Calculated properties

Calculations on NiO (nickel monoxide) in R-3m (-0.75% [1-100] uniaxial strain) with DFT (PBEsol) yield a net magnetic moment μ of 0.00 μB per atom.

With DFT (PBEsol), we obtain for ordered NiWSi1.5Ge0.5 in P4mm an electronic DOS in a window of about ±0.2 eV centered on the Fermi energy of 0.742 states/eV per atom.

With DFT (PBEsol), we obtain for Fe2Mn intermetallic in C2/m (+1.5% [010] uniaxial strain) a V/N of 10.4 A^3/atom.

Calculations on Hf5VC6 in C2/m with DFT (r2SCAN) yield a reflectivity R(λ = 589 nm) of 44.98 %, an index of refraction at 589 nm of 3.549 and an index of refraction at 193 nm of 1.927.

Calculations on LiSn2Cl5 in P1 (+3% biaxial strain in the (001) plane) with r2SCAN-L yield an average electron effective mass of 1.16 m_0.

With PET-OMAD-S (machine-learned potential), we obtain for GaAl5P5As in P3m1 a lowest ω_opt(Γ) (< 0 if imaginary) of 52.99 cm⁻¹.

With DFT (r2SCAN), we obtain for the silver gold antimonide Ag2AuSb4 in C2/m (under biaxial strain of +0.5% in the (001) plane) a cell parameter a of 7.851 Å, a lattice parameter b of 4.580 Å, a lattice parameter c of 10.05 Å, a ρ_calc of 8.522 g/cm3, a ⟨dNN⟩ of 2.846 Å and a d_min(Au–first shell) of 2.801 Å.

With DFT (r2SCAN), we obtain for the cesium chromium oxide Cs3CrO8 in I-42m (remark: doubtful) an average electron effective mass of 6.24 m_0.

With TASK, we obtain for AgAlS2 (silver aluminum disulfide) in P3m1 (strained +4.5% in shear between [1-100] and [0001]) (remark: doubtful) an average electron effective mass of 0.27 m_0.

Calculations on Pb2ZnS3 in Immm with DFT (r2SCAN) yield a calculated Eg^dir of 1.481 eV.

With hybrid DFT (HSE06), we obtain for the titanium platinum nickel germanide Ti5Pt3Ni2Ge5 in C2 (pressure: 15 GPa) a calculated Eg^dir of 1.319 eV.

Calculations on B4N2PSb in Cm with TM yield an electronic DOS in a window of about ±0.2 eV centered on the Fermi energy of 0.141 states/eV per atom.

Calculations on the strontium scandium ruthenium oxide Sr2ScRuO6 in Fm-3m with hybrid DFT (HSE06) (remark: not the ground state) yield a net magnetic moment μ of 0.30 μB per atom.

With rVV10, we obtain for Xe in P63/mmc a calculated VBM–CBM gap of 5.72 eV. Measurements on Xe (Fm-3m) find an optical gap of 8.36 eV (n=1 exciton in VUV absorption).

With PET-OMat-S (machine-learned potential), we obtain for GdY2Zn6Al6 intermetallic in Fmmm a heat of formation of -0.41 eV/atom.

With r2SCAN+rVV10, we obtain for Mn2Mg5Ga intermetallic in Pbam a V/N of 18.7 A^3/atom.

With DFT (LDA), we obtain for Mn2SiGe in P21 an electronic DOS in a window of about ±0.2 eV centered on the Fermi energy of 0.825 states/eV per atom, a spin polarization P close to the Fermi level of -27.73 % and a highest spin moment of any atom of 0.958 μ_B.

With RPA@r2SCAN, we obtain for ZrMo3 intermetallic in Fm-3m a heat of formation of 0.00 eV/atom.

Calculations on ordered BaMg2Si1.5Ge0.5O7 in Pm with DFT (r2SCAN) yield an average Mg-site bond length (4 nearest neighbors) of 1.960 Å.

With TASK, we obtain for the sodium lithium zinc sulfide NaLiZnS2 in P3m1 (cell parameters taken from NaLiZnSe2) an average electron effective mass of 0.30 m_0.

With hybrid DFT (HSE06), we obtain for Ni7LiCu4 intermetallic in Pmm2 a net magnetic moment μ of 0.41 μB per atom.

Calculations on ordered In0.25Al0.75N in Pm (under biaxial strain of +2% in the (001) plane) with DFT (PBEsol) yield a cell parameter a of 5.298 Å, a lattice parameter b of 3.263 Å, a lattice parameter c of 5.514 Å, a ρ_calc of 4.386 g/cm3, a ⟨dNN⟩ of 1.929 Å and a d_min(Al–first shell) of 1.853 Å.

With DFT (LDA), we obtain for L10 NiFe in P4/mmm (+2.25% shear strain between [001] and [100]) an electronic DOS in a window of about ±0.2 eV centered on the Fermi energy of 0.695 states/eV per atom, an average Fermi velocity of 4.200 10⁵ m/s, a spin polarization P close to the Fermi level of -11.92 %, a highest spin moment of any atom of 2.419 μ_B, an elastic strain energy of 2.586 meV per atom and a τ of 3.573 GPa. Experiment gives unstrained NiFe (alloy, Fm-3m) an ordered moment of 2.6 μB (for Fe, neutron diffuse scattering).

Calculations on ScGe3S6H3 in R3m with DFT (r2SCAN) yield a V/N of 25.0 A^3/atom.

Calculations on BiAsSe3 in P21/m with TASK yield a calculated VBM–CBM gap of 1.05 eV.

Calculations on α-krypton(II) fluoride in I4/mmm with vdW-DF2 yield an average electron effective mass of 1.02 m_0.

Calculations on tetragonal palladium difluoride (relaxed from the rutile structure) with LDA (VWN) yield a calculated VBM–CBM gap of 0.00 eV.

Calculations on Zn5SnSe4Te2 in Pmm2 with PET-OMAD-S (machine-learned potential) yield a V/N of 21.4 A^3/atom.

With DFT (LDA), we obtain for the niobium tungsten boride NbWB2 in Amm2 (remark: doubtful) an average Fermi velocity of 5.871 10⁵ m/s.

With DFT (PBEsol), we obtain for Y3Sc3RhPbSi in P-6 (-3.6% biaxial strain in the (0001) plane, other dimensions held) (remark: doubtful: the average over energy may be far from the value at the Fermi level itself, and can even change the other way) an electronic DOS in a window of about ±0.2 eV centered on the Fermi energy of 1.008 states/eV per atom.

Calculations on RuIrNi3Al5 intermetallic in P4mm (under biaxial strain of +2% in the (001) plane) with DFT (r2SCAN) yield an electronic DOS in a window of about ±0.2 eV centered on the Fermi energy of 0.346 states/eV per atom and an average of the two in-plane principal stresses (tension taken as positive) of 4.285 GPa.

With rev-vdW-DF2, we obtain for Sn3Br4I2 in P-3m1 (under biaxial strain of +2% in the (0001) plane) a V/N of 37.0 A^3/atom.